At the r²SCAN level, WV7Ca12O32 [P1] shows a V/N of 13 A^3/atom.

At the r2SCAN+rVV10 level, ZnMnO3 [R-3] shows a density of 5.80 g/cc, an energy relative to competing phases of 3 meV/atom and an E_coh per atom of 4.69 eV atom⁻¹.

At the GGA-PBEsol level, a (10-1) slab of NbCrCa2O6 [P21/c] shows a surface energy σ of 1.4 J m⁻².

According to a hybrid's calculation of manganese's light (HSE06 ΔSCF on r2SCAN+U's structure, scaled to measurement), MgLaCaSbO6 [Pc] has a photon energy of Mn(II) emission of 1.857 eV.